Computed values

We ran r²SCAN on a V(K)× center in monoclinic KCdFCl2 [No. 11] (30-site supercell) and found that its calculated maximum gap around the Fermi energy is 4.701 eV and its calculated energy separation between the highest filled and lowest empty states is 0.000 eV.

We ran HSE on a Cu(i)× center in orthorhombic SrCu3O4 [No. 65] (32-site supercell) (remark: doubtful: the moment doesn't fit the electron count, so bands are partly filled on this k-mesh) and found that its calculated maximum gap around the Fermi energy is 2.017 eV, its calculated energy separation between the highest filled and lowest empty states is 0.000 eV, its total spin moment per cell is 4.5 Bohr magnetons and its max. atomic spin moment ms is 0.646 Bohr magnetons.

When a Pb(In) center (site 2 of 4) in tetragonal In7P5As2 [No. 119] (sublattice concentration 1/14) is calculated with HSE, the calculated maximum gap around the Fermi energy is 0.454 eV and the calculated energy separation between the highest filled and lowest empty states is 0.000 eV.

We ran HISS on orthorhombic K3Cu2O4 [No. 63] (remark: doubtful) and found that its calculated maximum gap around the Fermi energy is 2.377 eV.

When a neutral Zn-on-Te antisite (site 6 of 7) in CdZn7SeTe7 [Pm] (32-atom cell) is calculated with r2SCANh, the calculated maximum gap around the Fermi energy is 0.438 eV and the calculated energy separation between the highest filled and lowest empty states is 0.438 eV.

We ran HLE16 on a Mg(Zn)× center (site 1 of 4) in trigonal MgHgZn4S6 [No. 156] (36-site supercell) and found that its calculated maximum gap around the Fermi energy is 2.270 eV and its calculated energy separation between the highest filled and lowest empty states is 2.270 eV.

We ran HSE on cubic Sc4CdZnO8 [No. 216] and found that its calculated maximum gap around the Fermi energy is 4.791 eV and its calculated energy separation between the highest filled and lowest empty states is 4.791 eV.

We ran MS1 on a Se(O) center (site 5 of 6) in monoclinic strontium metaniobate (sublattice concentration 1/24) and found that its calculated maximum gap around the Fermi energy is 1.964 eV and its calculated energy separation between the highest filled and lowest empty states is 1.964 eV. Measurements on undoped SrNb2O6 (P21/c) find a band gap of 4.18 eV (powder, UV-vis diffuse reflectance absorption edge).